Task: estimate the DFT (r2SCAN) result for Zr2Ti2Pt3Si5 in C2.
Answer: mean atomic volume 16.2 Å³ per atom

Task: estimate the DFT-PBEsol result for Li8SiGeO8 in Amm2 (-1.6% uniaxial strain along [010]).
Answer: mean atomic volume 9.2 Å³ per atom

Q: What does PET-MAD-S 1.6 (machine-learned potential) give for SrZrPt4 in F-43m?
A: The mean atomic volume is 18.6 Å³ per atom.

Q: What does PW91 give for fluorite-type CoSi2 (P = 3 GPa)?
A: The mean atomic volume is 12.7 Å³ per atom.
When CoSi2 (Fm-3m) at ambient pressure is measured, the volume is 12.87 Å³/atom (diffraction).

Task: estimate the PBE+D3(BJ) result for W3MoS7Se in P3m1.
Answer: mean atomic volume 17.7 Å³ per atom

Task: estimate the DFT (r2SCAN) result for YSc4InN6 in Cm (biaxially strained by +1% in the (100) plane).
Answer: mean atomic volume 12.4 Å³ per atom

Q: What does PET-OMat-S (machine-learned potential) give for TaRuCo2 in P4/mmm?
A: The mean atomic volume is 13.0 Å³ per atom.

Q: What does PET-OMat-S (machine-learned potential) give for GeSi2 in I4/mmm?
A: The mean atomic volume is 16.8 Å³ per atom.

Q: What does DFT (LDA) give for NaInBr4 in P3m1?
A: The mean atomic volume is 25.7 Å³ per atom.
Experimentally, NaInBr4 (P212121) has a volume of 32.80 Å³/atom (diffraction).

Task: estimate the PET-MAD-S 1.6 (machine-learned potential) result for ordered Ge0.9Si0.1 in R3m.
Answer: mean atomic volume 22.6 Å³ per atom

Q: What does EAM (force field) give for Fe2PtNi5 in Pmmm?
A: The mean atomic volume is 11.3 Å³ per atom.

Task: estimate the DFT-PBEsol result for ZnTe in F-43m (biaxially strained by +1.6% in the (001) plane).
Answer: mean atomic volume 28.3 Å³ per atom
Measurements on unstrained ZnTe (F-43m) find a volume of 28.22 Å³/atom (diffraction).

Q: What does PET-OMat-S (machine-learned potential) give for LuMnNi4In2 in R-3m?
A: The mean atomic volume is 15.2 Å³ per atom.

Q: What does PET-MAD-S 1.6+D3(BJ) (machine-learned potential) give for RbH8InN4 in P4/n (biaxially strained by +1.5% in the (001) plane)?
A: The mean atomic volume is 11.6 Å³ per atom.

Task: estimate the PBE+D3(BJ) result for CuSn3O4 in P4mm (-0.8% biaxial strain in the (001) plane).
Answer: mean atomic volume 16.3 Å³ per atom

Q: What does DFT-PBEsol give for WCrO6 in P4/nmm?
A: The mean atomic volume is 13.7 Å³ per atom.

Q: What does PET-OMat-S (machine-learned potential) give for ScAuZn in Cmcm?
A: The mean atomic volume is 18.5 Å³ per atom.

Task: estimate the PET-MAD-S 1.6 (machine-learned potential) result for Ga3BSb4 in P3m1.
Answer: mean atomic volume 26.0 Å³ per atom

Task: estimate the DFT (LDA) result for InGa2N3 in P3m1.
Answer: mean atomic volume 12.5 Å³ per atom

Q: What does PET-OMAD-S (machine-learned potential) give for CdHgSTe in R3m (biaxially strained by +1.5% in the (0001) plane)?
A: The mean atomic volume is 30.1 Å³ per atom.

Q: What does AM05 give for Te in P3121 (P = 4 GPa)?
A: The mean atomic volume is 29.4 Å³ per atom.
Experimentally, Te (P3121) at ambient pressure has a volume of 34.00 Å³/atom (diffraction).

Task: estimate the DFT-PBE result for C15 LaNi2 in Fd-3m.
Answer: mean atomic volume 16.7 Å³ per atom
In the lab, LaNi2 (Fd-3m) shows a volume of 16.56 Å³/atom (diffraction).

Q: What does DFT (r2SCAN) give for IrO2 in P42/mnm (uniaxial [001] strain of +2%)?
A: The mean atomic volume is 10.7 Å³ per atom.
Experimentally, unstrained IrO2 (P42/mnm) has a volume of 10.68 Å³/atom (diffraction).

Q: What does BLYP give for rutile SnO2 in P42/mnm?
A: The mean atomic volume is 13.5 Å³ per atom.
Experimentally, SnO2 (P42/mnm) has a volume of 11.97 Å³/atom (diffraction).

Task: estimate the vdW-DF2 result for YScInN3 in P3m1.
Answer: mean atomic volume 14.0 Å³ per atom

Q: What does PBE+D3(BJ) give for TiSn3Se8 in P-3m1 (uniaxial [1-100] strain of +1%)?
A: The mean atomic volume is 24.5 Å³ per atom.

Q: What does GFN1-xTB (tight binding) give for B4N3P in Pmm2?
A: The mean atomic volume is 7.3 Å³ per atom.

Q: What does rev-vdW-DF2 give for fluorite CaF2 (biaxially strained by +1.2% in the (001) plane)?
A: The mean atomic volume is 14.0 Å³ per atom.
Measurements on unstrained CaF2 (Fm-3m) find a volume of 13.59 Å³/atom (diffraction).

Q: What does SevenNet-0 (machine-learned potential) give for Ba2LaNbO6 in C2/m (biaxially strained by -2.4% in the (010) plane)?
A: The mean atomic volume is 16.2 Å³ per atom.
In experiments on unstrained Ba2LaNbO6 (C2/m), the volume is 15.61 Å³/atom (300 K, diffraction).

Task: estimate the DFT (LDA) result for MoTiIrAl6 in P2 (at 7.5 GPa).
Answer: mean atomic volume 14.0 Å³ per atom

Q: What does vdW-DF give for Ge2Fe2O5 in P-3m1?
A: The mean atomic volume is 12.7 Å³ per atom.

Task: estimate the MACE-MPA-0 (machine-learned potential) result for YMn2Ge2C in P4/mmm.
Answer: mean atomic volume 14.2 Å³ per atom